DFT results

| formula | symmetry | system | functional | remark | maximum zone-center phonon frequency (no LO-TO splitting) [cm-1] | expt. |
|---|---|---|---|---|---|---|
| ZrRhPdAu | Pmmm | - | r²SCAN | without LO-TO splitting | 193 | - |
| CuO | P4_2/mmc, tetragonal | under biaxial strain of +4.5% in the (100) plane | HSE06 | without LO-TO splitting | 538 | unstrained CuO (monoclinic tenorite, C2/c): highest zone-centre phonon 633.5 cm⁻¹ (powder, in situ Raman) |